With PET-OMat-S (machine-learned potential), we obtain for Ag2PdSn [P3m1] a bulk modulus K of 77 GPa.
Calculations on GaGe2InTe5 [P3m1] with rev-vdW-DF2 yield a ΔHf of -0.15 eV/atom.
Calculations on K2Li8NbSbO10 [P1] with PBE (remark: doubtful: it includes the strain energy of another functional's geometry) yield a ΔHf of -1.98 eV/atom.
Calculations on the titanium tantalum vanadium silicide TiTaVSi6 [P2] with optB86b-vdW yield a calculated bandgap energy of 0.00 eV.
Calculations on MoReS4 [P-6m2] with r²SCAN (remark: doubtful: it includes the strain energy of another functional's geometry) yield a ΔHf of -0.63 eV/atom.
With PBEsol, we obtain for L12 Ni3Pd a unit-cell edge length a of 3.587 Å, a ρ of 10.16 g/cm3 and a ⟨dNN⟩ of 2.536 Å.
Calculations on MgCu2-type SrAl2 with PET-OMat-S (machine-learned potential) yield a GH of 45.14 GPa, a Hill Young's modulus EH of 103.0 GPa, a C11 of 98.68 GPa, a C12 of 22.22 GPa, a C44 of 50.43 GPa and a VRH Poisson's ratio of 0.140.
With PBE+D3(BJ), we obtain for SrPbAsI [Pmm2] a calculated bandgap energy of 0.20 eV.
Calculations on sinoite (Si2N2O) (-0.8% biaxial strain in the (001) plane) with HSE06 yield a calculated smallest valence-to-conduction band gap at the same k-point of 6.651 eV.
With MS2, we obtain for WTe2 [Pmn21] (-3.6% biaxial strain in the (001) plane) a calculated bandgap energy of 0.00 eV. In experiments on WTe2 (1T' monolayer, Pmn21), the band gap is 0.06 eV (monolayer, film, ARPES).
Calculations on rhombohedral perovskite KNbO3 (+2% uniaxial strain along [0001], other dimensions held) with GW (G0W0 from PBE) yield a calculated bandgap energy of 4.08 eV.
With LDA, we obtain for HfW5CN5 [P3m1] (remark: doubtful: it includes the strain energy of another functional's geometry) a ΔHf of -0.69 eV/atom.